Computed values

| Formula | Symmetry | Theory | Remark | Result | experiment |
|---|---|---|---|---|---|
| ScTlGeCl6 | P312 | PET-MAD-S 1.6 (machine-learned potential) | - | shear modulus (VRH average) 4.92 GPa; Young's modulus E in the Hill approximation 13.52 GPa; elastic stiffness coefficient c11 31.62 GPa; elastic stiffness coefficient c12 22.38 GPa; elastic stiffness coefficient c13 13.12 GPa; elastic stiffness coefficient c33 16.78 GPa | - |
| BiInPt2Ti2 | No. 122 | PET-MAD-S 1.6+D3(BJ) (machine-learned potential) | - | shear modulus (VRH average) 47.07 GPa; Young's modulus E in the Hill approximation 126.0 GPa; elastic stiffness coefficient c11 186.9 GPa; elastic stiffness coefficient c12 105.2 GPa; elastic stiffness coefficient c13 100.7 GPa; elastic stiffness coefficient c33 183.5 GPa | - |
| MgCa3BaTe5 | No. 8 | PET-OMAD-S+D3(BJ) (machine-learned potential) | - | shear modulus (VRH average) 25.38 GPa; Young's modulus E in the Hill approximation 63.33 GPa; Poisson's ratio from the Hill-averaged bulk and shear moduli 0.247; longitudinal acoustic velocity (polycrystalline average) 3.884 km/s; S-wave velocity of the polycrystalline material 2.251 km/s; Debye temperature from elastic constants 238.1 K | - |
| Cd2KRbSb2 | No. 164 | GGA-PBEsol | - | shear modulus (VRH average) 15.74 GPa; Young's modulus E in the Hill approximation 38.67 GPa; elastic stiffness coefficient c11 75.27 GPa; elastic stiffness coefficient c12 28.25 GPa; elastic stiffness coefficient c13 8.13 GPa; elastic stiffness coefficient c33 21.64 GPa | - |
| GaMg7 | No. 225 | PET-MAD-S 1.6 (machine-learned potential) | - | shear modulus (VRH average) 18.42 GPa; Young's modulus E in the Hill approximation 47.65 GPa; elastic stiffness coefficient c11 51.53 GPa; elastic stiffness coefficient c12 31.95 GPa; elastic stiffness coefficient c44 28.08 GPa; Poisson's ratio from the Hill-averaged bulk and shear moduli 0.294 | - |
| CdMgLi2Sb2 | No. 115 | MACE-MPA-0 (machine-learned potential) | - | shear modulus (VRH average) 14.10 GPa; Young's modulus E in the Hill approximation 37.67 GPa; elastic stiffness coefficient c11 58.35 GPa; elastic stiffness coefficient c12 25.21 GPa; elastic stiffness coefficient c13 30.75 GPa; elastic stiffness coefficient c33 52.67 GPa | - |
| RhTi5 | No. 123 | PET-OMAD-S (machine-learned potential) | - | shear modulus (VRH average) 40.87 GPa; Young's modulus E in the Hill approximation 109.9 GPa; elastic stiffness coefficient c11 172.9 GPa; elastic stiffness coefficient c12 96.77 GPa; elastic stiffness coefficient c13 96.68 GPa; elastic stiffness coefficient c33 139.9 GPa | - |
| ZnZrSc2 | No. 99 | MACE-MPA-0 (machine-learned potential) | - | shear modulus (VRH average) 29.09 GPa; Young's modulus E in the Hill approximation 74.13 GPa; elastic stiffness coefficient c11 94.77 GPa; elastic stiffness coefficient c12 21.73 GPa; elastic stiffness coefficient c13 48.40 GPa; elastic stiffness coefficient c33 66.17 GPa | - |
| AlGa2InSb4 | No. 82 | GGA-PBEsol | - | shear modulus (VRH average) 27.66 GPa; Young's modulus E in the Hill approximation 70.04 GPa; elastic stiffness coefficient c11 75.90 GPa; elastic stiffness coefficient c12 37.21 GPa; elastic stiffness coefficient c13 37.02 GPa | - |
| Zn2Hg2CdSe5 | No. 44 | PET-OMAD-S (machine-learned potential) | - | shear modulus (VRH average) 18.71 GPa; Young's modulus E in the Hill approximation 50.41 GPa; Poisson's ratio from the Hill-averaged bulk and shear moduli 0.347; longitudinal acoustic velocity (polycrystalline average) 3.468 km/s; S-wave velocity of the polycrystalline material 1.677 km/s; Debye temperature from elastic constants 189.6 K | - |
| Na3HF2 | No. 71 | SevenNet-0 (machine-learned potential) | - | shear modulus (VRH average) 25.61 GPa; Young's modulus E in the Hill approximation 60.56 GPa; Poisson's ratio from the Hill-averaged bulk and shear moduli 0.183; longitudinal acoustic velocity (polycrystalline average) 5.414 km/s; S-wave velocity of the polycrystalline material 3.373 km/s; Debye temperature from elastic constants 467.4 K | - |
| Sn4S7O | No. 1 | MACE-MPA-0 (machine-learned potential) | - | shear modulus (VRH average) 8.51 GPa; Young's modulus E in the Hill approximation 20.57 GPa; Poisson's ratio from the Hill-averaged bulk and shear moduli 0.208; longitudinal acoustic velocity (polycrystalline average) 2.589 km/s; S-wave velocity of the polycrystalline material 1.571 km/s; Debye temperature from elastic constants 168.8 K | - |
| alpha-Ti | - | PET-OMAD-S (machine-learned potential) | - | shear modulus (VRH average) 47.74 GPa; Young's modulus E in the Hill approximation 124.9 GPa; elastic stiffness coefficient c11 174.7 GPa; elastic stiffness coefficient c12 79.04 GPa; elastic stiffness coefficient c13 69.01 GPa; elastic stiffness coefficient c33 195.7 GPa | shear modulus = 43 GPa (α hcp), Young's modulus = 110 GPa (approximate), C11 = 162.4 GPa (single crystal, 300 K), C12 = 92 GPa (hcp, single crystal, 298 K), C13 = 66 GPa (single crystal), C33 = 181 GPa (hcp) |
| Sr3AlPO3 | P63/mmc | GGA-PBEsol | - | shear modulus (VRH average) 27.57 GPa; Young's modulus E in the Hill approximation 69.32 GPa; elastic stiffness coefficient c11 109.2 GPa; elastic stiffness coefficient c12 33.84 GPa; elastic stiffness coefficient c13 17.38 GPa | - |
| ScMo2B4 | Immm | PET-OMAD-S (machine-learned potential) | - | shear modulus (VRH average) 185.9 GPa; Young's modulus E in the Hill approximation 444.5 GPa; Poisson's ratio from the Hill-averaged bulk and shear moduli 0.195; longitudinal acoustic velocity (polycrystalline average) 8.516 km/s; S-wave velocity of the polycrystalline material 5.240 km/s; Debye temperature from elastic constants 804.1 K | - |
| HgCd2S2Te | No. 156 | BEEF-vdW | - | shear modulus (VRH average) 12.88 GPa; Young's modulus E in the Hill approximation 34.90 GPa; elastic stiffness coefficient c11 60.56 GPa; elastic stiffness coefficient c12 30.48 GPa; elastic stiffness coefficient c13 27.15 GPa; elastic stiffness coefficient c33 69.44 GPa | - |
| SnGa2ZnO6 | No. 164 | rVV10 | - | shear modulus (VRH average) 46.70 GPa; Young's modulus E in the Hill approximation 119.0 GPa; elastic stiffness coefficient c11 246.9 GPa; elastic stiffness coefficient c12 101.8 GPa; elastic stiffness coefficient c13 58.59 GPa; elastic stiffness coefficient c44 38.13 GPa | - |
| Ba2TeCl2 | No. 164 | WC | - | shear modulus (VRH average) 14.29 GPa; Young's modulus E in the Hill approximation 37.40 GPa; elastic stiffness coefficient c11 49.48 GPa; elastic stiffness coefficient c12 24.70 GPa; elastic stiffness coefficient c13 25.13 GPa | - |
| Al2Ga2Ba2Se5S3 | No. 1 | PET-OMat-S (machine-learned potential) | - | shear modulus (VRH average) 14.43 GPa; Young's modulus E in the Hill approximation 36.51 GPa; frequency of the highest optical mode at Γ in the computed cell 439.9 cm⁻¹; E_mix (ref. BaGaAlS4 and BaGaAlSe4, both P4/nbm) 5.075 meV/atom; Poisson's ratio from the Hill-averaged bulk and shear moduli 0.265; longitudinal acoustic velocity (polycrystalline average) 3.388 km/s | - |
| Sn2Ca | No. 63 | MACE-MPA-0 (machine-learned potential) | - | shear modulus (VRH average) 8.70 GPa; Young's modulus E in the Hill approximation 23.95 GPa; Poisson's ratio from the Hill-averaged bulk and shear moduli 0.377; longitudinal acoustic velocity (polycrystalline average) 2.818 km/s; S-wave velocity of the polycrystalline material 1.254 km/s; Debye temperature from elastic constants 139.1 K | - |
| RhIrW2 | No. 123 | PET-OMat-S (machine-learned potential) | - | shear modulus (VRH average) 163.5 GPa; Young's modulus E in the Hill approximation 416.5 GPa; elastic stiffness coefficient c11 616.1 GPa; elastic stiffness coefficient c12 95.51 GPa; elastic stiffness coefficient c13 207.2 GPa; elastic stiffness coefficient c33 509.1 GPa | - |
| CuRbCs4O2Se | No. 123 | GGA-PBEsol | - | shear modulus (VRH average) 7.80 GPa; Young's modulus E in the Hill approximation 20.92 GPa; elastic stiffness coefficient c11 38.01 GPa; elastic stiffness coefficient c12 9.71 GPa; elastic stiffness coefficient c13 14.40 GPa | - |
| ZnCdSnO3 | No. 164 | SevenNet-l3i5 (machine-learned potential) | - | shear modulus (VRH average) 20.02 GPa; Young's modulus E in the Hill approximation 57.08 GPa; elastic stiffness coefficient c11 142.6 GPa; elastic stiffness coefficient c12 117.5 GPa; elastic stiffness coefficient c13 106.7 GPa; elastic stiffness coefficient c33 225.9 GPa | - |
| IrCdF6 | No. 148 | SevenNet-l3i5 (machine-learned potential) | - | shear modulus (VRH average) 8.17 GPa; Young's modulus E in the Hill approximation 20.93 GPa; elastic stiffness coefficient c11 22.99 GPa; elastic stiffness coefficient c12 4.82 GPa; elastic stiffness coefficient c13 16.81 GPa; elastic stiffness coefficient c33 41.07 GPa | - |
| CaNaTeI | No. 160 | PET-OMAD-S (machine-learned potential) | - | shear modulus (VRH average) 10.06 GPa; Young's modulus E in the Hill approximation 25.61 GPa; elastic stiffness coefficient c11 38.75 GPa; elastic stiffness coefficient c12 10.73 GPa; elastic stiffness coefficient c13 12.95 GPa; elastic stiffness coefficient c33 22.98 GPa | - |
| Au4Ta | No. 87 | PET-OMat-S (machine-learned potential) | - | shear modulus (VRH average) 29.97 GPa; Young's modulus E in the Hill approximation 84.60 GPa; elastic stiffness coefficient c11 196.1 GPa; elastic stiffness coefficient c12 146.4 GPa; elastic stiffness coefficient c13 145.1 GPa; elastic stiffness coefficient c33 171.6 GPa | - |
| TaK3O8 | No. 121 | GGA-PBEsol | - | shear modulus (VRH average) 15.85 GPa; Young's modulus E in the Hill approximation 41.29 GPa; elastic stiffness coefficient c11 85.46 GPa; elastic stiffness coefficient c12 27.17 GPa; elastic stiffness coefficient c13 15.79 GPa | - |
| ZnLaPN | No. 160 | MACE-MPA-0 (machine-learned potential) | doubtful: it relaxed to a cell whose proportions differ from the given one's by over 8% | shear modulus (VRH average) 16.57 GPa; Young's modulus E in the Hill approximation 44.85 GPa; elastic stiffness coefficient c11 77.84 GPa; elastic stiffness coefficient c12 52.76 GPa; elastic stiffness coefficient c13 35.07 GPa; elastic stiffness coefficient c33 64.70 GPa | - |
| InZn2PdSr | No. 44 | MACE-MPA-0 (machine-learned potential) | - | shear modulus (VRH average) 16.75 GPa; Young's modulus E in the Hill approximation 44.60 GPa; Poisson's ratio from the Hill-averaged bulk and shear moduli 0.332; longitudinal acoustic velocity (polycrystalline average) 3.199 km/s; S-wave velocity of the polycrystalline material 1.606 km/s; Debye temperature from elastic constants 190.0 K | - |
| Mg3Hg4Se2Te5 | No. 160 | PET-OMat-S (machine-learned potential) | - | shear modulus (VRH average) 12.60 GPa; Young's modulus E in the Hill approximation 33.83 GPa; elastic stiffness coefficient c11 58.04 GPa; elastic stiffness coefficient c12 26.88 GPa; elastic stiffness coefficient c13 23.01 GPa; elastic stiffness coefficient c33 59.32 GPa | - |
| InHf3N4 | No. 221 | PET-OMAD-S (machine-learned potential) | - | shear modulus (VRH average) 129.2 GPa; Young's modulus E in the Hill approximation 326.3 GPa; frequency of the highest optical mode at Γ in the computed cell 494.4 cm⁻¹; E_mix (ref. HfN and InN, both Fm-3m) 122.1 meV/atom; Poisson's ratio from the Hill-averaged bulk and shear moduli 0.263; longitudinal acoustic velocity (polycrystalline average) 5.677 km/s | - |
| In2Ga3As4Sb | R3m | GGA-PBEsol | - | shear modulus (VRH average) 28.25 GPa; Young's modulus E in the Hill approximation 72.79 GPa; elastic stiffness coefficient c11 96.00 GPa; elastic stiffness coefficient c12 39.26 GPa; elastic stiffness coefficient c13 32.93 GPa; elastic stiffness coefficient c33 114.7 GPa | - |